DFT results

PBEsol run on Ca2PdNiZn [Imm2] (remark: without LO-TO splitting) finished: maximum zone-center phonon frequency (no LO-TO splitting) = 220 cm⁻¹
PBEsol run on HfWNbC3 [I4mm] finished: electronic density of states near the Fermi level (within about 0.2 eV) = 0.384 states/eV per atom, polycrystalline shear modulus in the Voigt-Reuss-Hill approximation = 206.2 GPa, Young's modulus (Voigt–Reuss–Hill average) = 507.8 GPa, C11 = 573.6 GPa, C12 = 247.9 GPa, C13 = 123.4 GPa
AM05 run on ZrHf2NbN4 [P4/mmm] finished: electronic density of states near the Fermi level (within about 0.2 eV) = 0.349 states/eV per atom
SOGGA11 run on Ga3AlNSb3 [Pm] finished: ΔEf = 0.03 eV per atom
HSEsol run on Ti2HgI4 [C2/m] finished: calculated band gap Eg = 0.33 eV
PBEsol run on MgFeGa [I4mm] (remark: not the ground state) finished: calculated band gap Eg = 0.00 eV
PBEsol run on CuNiSb2 [P-3m1] finished: ΔEf = -0.17 eV per atom
SevenNet-0 (machine-learned potential) run on Ta2CoRh3 [P-1] finished: mean atomic volume = 14.9 Å³/atom
r2SCAN run on GdRbO2 [R-3m] finished: mean atomic volume = 20.4 Å³/atom [experimental value: volume = 17.79 Å³/atom (diffraction)]
r2SCAN run on B5N4P [Imm2] (remark: without LO-TO splitting) finished: maximum zone-center phonon frequency (no LO-TO splitting) = 1140 cm⁻¹
HSE06 run on Sc2CuAgSn2S6 [Cm], +2% uniaxial strain parallel to [100] finished: calculated band gap Eg = 1.56 eV
PBEsol run on MgCuZn2 [I4/mmm] finished: (ρλ)_avg over directions = 10.11 10⁻¹⁶ Ω m², basal-plane ρλ = 9.476 10⁻¹⁶ Ω m², ρλ along the c-axis = 11.67 10⁻¹⁶ Ω m², VRH Poisson's ratio = 0.365, longitudinal sound speed in the polycrystalline material = 4.338 km s⁻¹, isotropic aggregate VS = 1.998 km s⁻¹
PBEsol run on Ga2Al4N3As3 [Cm] finished: d_min(N–first shell) = 1.873 angstrom, longest center-to-vertex distance in the N coordination polyhedron = 2.152 angstrom
r²SCAN+rVV10 run on Co2NiAl [P4/mmm], -3% uniaxial strain parallel to [110] finished: electronic density of states near the Fermi level (within about 0.2 eV) = 0.659 states/eV per atom, ⟨vF⟩ = 2.600 10⁵ m/s, near-EF spin polarization = -62.79 %, maximum spin magnetic moment on a single atom = 1.660 μ_B
LDA run on TiGe [P4/mmm] (remark: doubtful: it includes the strain energy of another functional's geometry) finished: ΔEf = 0.02 eV per atom
PBEsol run on Sc2CSe [P63/mmc] finished: lowest optical phonon frequency at Γ (imaginary shown as negative) = 108.3 cm⁻¹